r²SCAN+SOC predicts that SnSi7C8 [P3m1] (under biaxial strain of -1.2% in the (0001) plane) has a hole effective mass (harmonic mean over directions) of 0.716 m_0.

DFT (PBE) gives beta-NiZn [Pm-3m] a V/N of 12.2 A^3/atom. As measured, NiZn (Pm-3m) has a volume of 12.30 Å³/atom (diffraction).

DFT (PBE) predicts that phenacite-type Ge3N4 (under biaxial strain of +1% in the (0001) plane) (remark: doubtful) has a hole effective mass (harmonic mean over directions) of 3.989 m_0.

DFT (PBEsol) gives Bi3ScO6 [P3m1] an enthalpy of formation of -1.74 eV atom⁻¹.

HSEsol predicts that wurtzite MgTe (under biaxial strain of -2.4% in the (0001) plane) has a theoretical energy band gap of 3.14 eV. In the lab, unstrained MgTe (β, wurtzite, P63mc) shows a band gap of 3.49 eV (direct).

Buckingham (force field) gives TiO2 [P3221] a V/N of 21.4 A^3/atom. In experiments on TiO2 (P42/mnm), the volume is 10.39 Å³/atom (300 K, diffraction).

DFT (PBE) predicts that Sn3SiC4 [Amm2] (Imm2 order) has a D_calc of 6.051 g cm⁻³, an average distance from each atom to its closest neighbor of 2.042 Å, a cell parameter a of 3.469 Å, a cell length b of 6.948 Å and a unit cell dimension c of 9.842 Å.

SevenNet-0+D3(BJ) (machine-learned potential) gives 1T-HfSe2 (under biaxial strain of +1.5% in the (0001) plane) a lowest optical-branch frequency at the BZ center (negative for an imaginary mode) of 96.50 1/cm.

GW (G₀W₀@PBE) gives cubic KCdF3 [Pm-3m] a theoretical energy band gap of 6.05 eV.

rSCAN gives KScHf2O6 [Amm2] (15 GPa) (remark: doubtful) an average electron effective mass of 2.88 m_0.

BLYP gives MgHg2ZnO4 [Pmmm] (at 8 GPa) a N(E) within ~0.2 eV of EF of 0.129 states/eV per atom.

DFT (PBE) gives perovskite CsCdF3 (+3.6% shear deformation between [001] and [110]) a theoretical lowest direct band-gap energy E_dir of 4.101 eV.